Simulation summary

Formula	Symmetry	Case	Method	Result	measured
potassium thorium oxide K<sub>4</sub>ThO<sub>4</sub>	C2/m	-	DFT-PBEsol	Debye characteristic temperature from elastic data 246.4 K	-
TeBi<sub>2</sub>	P-3m1	at a pressure of 1 GPa	r2SCAN+D3(BJ)	a-axis length 4.440 Å; length of lattice vector c 17.95 Å; theoretical density 8.866 g cm⁻³; ⟨d<sub>NN</sub>⟩ 3.076 Å; average Bi-site bond length (first coordination sphere) 3.098 Å	TeBi2 (P-3m1) at ambient pressure: a = 4.465 Å (powder XRD)